Computed values

CH3NH3InGe2Cl6 (space group P1) was studied in hybrid DFT (HSE06), where its theoretical energy gap equals 3.25 eV. Within hybrid DFT (HSE06), Nd₆Mg₃GeSe₁₄ (space group P3, No. 143) (remark: 4f levels left out) is found to have a theoretical energy gap of 2.37 eV. Ni₃Al₄O₉ (space group P1̄, No. 2) was studied in hybrid DFT (HSE06), where its theoretical energy gap equals 4.25 eV. Cs₆Pb₅GaBr₁₈ (space group P1̄, No. 2) was studied in DD-RSH-CAM with r2SCAN's spin-orbit coupling, where its theoretical energy gap equals 1.81 eV. Zr₅Ga₄Si (space group Cmcm, No. 63) was studied in DFT (r2SCAN), where its theoretical energy gap equals 0.00 eV. Within hybrid DFT (HSE06), LiSrSb (space group Pnma, No. 62) is found to have a theoretical energy gap of 1.21 eV. Experimentally, WO3 (P21/c) has a band gap of 2.7 eV (indirect). Within hybrid DFT (HSE06), WO₃ (space group I4̄2d, No. 122) is found to have a theoretical energy gap of 4.17 eV. BaPtO₂ (space group Pnma, No. 62) was studied in hybrid DFT (HSE06), where its theoretical energy gap equals 3.10 eV. BaCaCdGa₂GeO₈ (space group Pc, No. 7) was studied in hybrid DFT (HSE06), where its theoretical energy gap equals 4.10 eV. Ba₂Mg₄Ir₃ (space group I4/mmm, No. 139) was studied in r2SCAN+rVV10, where its theoretical energy gap equals 0.00 eV. Within hybrid DFT (HSE06), Gd₄NiHf₂O₁₂ (space group P1̄, No. 2) is found to have a theoretical energy gap of 2.39 eV. Within hybrid DFT (HSE06), Cs₂Cu₂TiGeO₆ (space group Cm, No. 8) is found to have a theoretical energy gap of 3.51 eV. LiGeB₆ (space group Cmce, No. 64) was studied in DD-r2SCANH with spin-orbit coupling, where its theoretical energy gap equals 2.75 eV. Ge₂TeSe (space group P2₁/m, No. 11) was studied in optB86b-vdW, where its theoretical energy gap equals 0.18 eV. In experiments on Li2CdGeS4 (Pmn21), the band gap is 3.15 eV. Li₂CdGeS₄ (space group I4̄, No. 82) was studied in hybrid DFT (HSE06), where its theoretical energy gap equals 3.78 eV. Within evGW0, Sn₆SiO₈ (space group P6₃mc, No. 186) is found to have a theoretical energy gap of 3.34 eV.